Simulation summary

formula & symmetry & case & functional & remark & theoretical lowest direct band-gap energy E$_{dir}$ [eV] & observed \\
\hline
W$_3$MoS$_8$ & No. 44 & at 4 GPa & r²SCAN+D3(BJ) & - & 1.684 & Mo0.25W0.75S2 (alloy, P63/mmc): optical gap 1.9 eV (1 layer, reflectance contrast at room temperature) \\
Al4N3As & Cm & - & HSE06 & doubtful & 0.398 & - \\